Calculated properties

Compound & Symmetry & Case & Functional & Remark & Result & expt. \\
\hline
orthorhombic SnGe$_{2}$O$_{6}$ & C222 & - & DFT-LDA & doubtful: it includes the strain energy of another functional's geometry & energy of formation -1.66 eV per atom & - \\
tetragonal Pt$_{2}$CuAl & P4/mmm & +3% uniaxial strain along [110], other dimensions held & DFT (PBE) & - & computed band gap 0.00 eV & - \\
Ga4TeSeS2 & - & sheet & DFT (PBE) & - & mean distance to the nearest neighbour 2.425 Å; height between the outermost atoms 5.054 Å; lattice constant a 3.813 Å; lattice constant b 6.559 Å; mean distance from the Ga site to its 4 nearest neighbours 2.479 Å & - \\
tetragonal BeCd$_{3}$O$_{4}$ & I$\bar{4}$2m & - & HSE06@PBE & - & computed smallest direct gap 1.733 eV & - \\
rhombohedral ordered In$_{0.5}$Al$_{0.5}$N & R3m & at 1.5 GPa & DFT (PBEsol) & - & volume 12.8 Å³ per atom & - \\
tetragonal MoTiN$_{2}$ & P4/mmm & - & DFT (PBE) & doubtful: it includes the strain energy of another functional's geometry & energy of formation -0.88 eV per atom & - \\
monoclinic In$_{6}$P$_{4}$SbAs & Cm & - & DFT (PBEsol) & - & density 5.130 g/cm³; mean distance to the nearest neighbour 2.573 Å; lattice constant a 7.370 Å; lattice constant b 12.77 Å; lattice constant c 7.367 Å; β of the conventional cell 109.5 ° & - \\
tetragonal Li$_{2}$HgSiTe$_{4}$ & I$\bar{4}$2m & - & MACE-MPA-0+D3(BJ) (machine-learned potential) & - & shear modulus (Hill average) 9.38 GPa; Young's modulus (Hill average) 25.49 GPa; elastic constant C11 38.82 GPa; elastic constant C12 26.69 GPa; elastic constant C13 25.62 GPa; elastic constant C33 36.92 GPa & - \\
Cd3Zn3Ga2 & Amm2 & - & MACE-MPA-0 (machine-learned potential) & without LO-TO splitting & top optical phonon 170 cm⁻¹ & - \\
hexagonal TiN & P6$_{3}$/mmc & - & DFT (r2SCAN) & - & density of states within about 0.2 eV of the Fermi level 0.354 states/eV per atom & - \\
PtPd3Ni2Si3 & Amm2 & -2% uniaxial strain along [001] & PET-OMAD-S (machine-learned potential) & - & energy relative to the unstrained cell 2.685 meV/atom; uniaxial stress, positive in tension -3.222 GPa & - \\
monoclinic Ta$_{3}$VO$_{10}$ & Pm & - & DFT-LDA & doubtful & mean electron mass 2.57 electron masses & - \\
trigonal Al$_{3}$PAs$_{2}$ & P3m1 & -1.2% biaxial strain in the (0001) plane & DFT (PBEsol) & - & lowest optical phonon at the zone centre (negative if imaginary) 63.44 cm⁻¹; mean electronic relative permittivity 9.062 & - \\
rhombohedral MnTiO$_{3}$ & R3c & - & DFT (r2SCAN) & doubtful & hole mass (harmonic mean over directions) 4.822 m_e & - \\
Li2S & Fm-3m & - & WC & - & computed smallest direct gap 4.421 eV & - \\
tetragonal ReMnAl$_{2}$Pb$_{2}$ & P$\bar{4}$m2 & - & DFT (PBEsol) & - & net moment 0.46 μB per atom & - \\
rock-salt HfN & Fm$\bar{3}$m & - & DFT (PBEsol) & - & density 13.97 g/cm³; mean distance to the nearest neighbour 2.253 Å; lattice constant a 4.507 Å; mean distance from the Hf site to its 6 nearest neighbours 2.253 Å & density 13.8 g/cm³ (cubic, 298 K), a = 4.525 Å (rock-salt) \\
Fe2O3 & R-3c & - & revTPSS & - & density of states within about 0.2 eV of the Fermi level 0.542 states/eV per atom; spin polarisation near the Fermi level -99.98 %; largest spin moment on one atom 0.938 μB & Fe2O3 (α, corundum, R-3c): ordered moment 5 μB (for Fe, approximate, neutron diffraction) \\
trigonal RuMoCN & P3m1 & - & SevenNet-l3i5 (machine-learned potential) & - & energy of formation 0.13 eV per atom & - \\
orthorhombic Li$_{2}$GeO$_{3}$ & Cmc2$_{1}$ & - & DFT (r2SCAN) & - & mean electron mass 0.53 electron masses & - \\
monoclinic RuNi$_{3}$SiGe$_{3}$ & Pm & - & optB86b-vdW & - & density of states within about 0.2 eV of the Fermi level 0.296 states/eV per atom & - \\
zinc-blende GaAs & F$\bar{4}$3m & - & GFN1-xTB (tight binding) & without LO-TO splitting & top optical phonon 213 cm⁻¹ & highest zone-centre phonon 269.1 cm⁻¹ (polycrystal, 295 K, micro-Raman) \\
rhombohedral CrAl$_{3}$O$_{6}$ & R3 & - & DFT (PBEsol) & - & largest spin moment on one atom 2.683 μB & - \\
monoclinic Ga$_{3}$In$_{3}$As$_{2}$Sb$_{4}$ & Cm & - & PET-OMAD-S (machine-learned potential) & - & shear modulus (Hill average) 22.75 GPa; Young's modulus (Hill average) 58.82 GPa & - \\